Calculated properties

* MgLaLuO4 (space group I4mm), at 6 GPa: DFT-PBEsol computed direct band gap 2.876 eV
* CuAgO$_{2}$ (space group C2/m), -3% biaxial strain in the (001) plane: PET-OMAD-S (machine-learned potential) atomic volume 11.7 Å3/atom [measured: unstrained CuAgO2 (R-3m): volume 12.39 Å³/atom (diffraction)]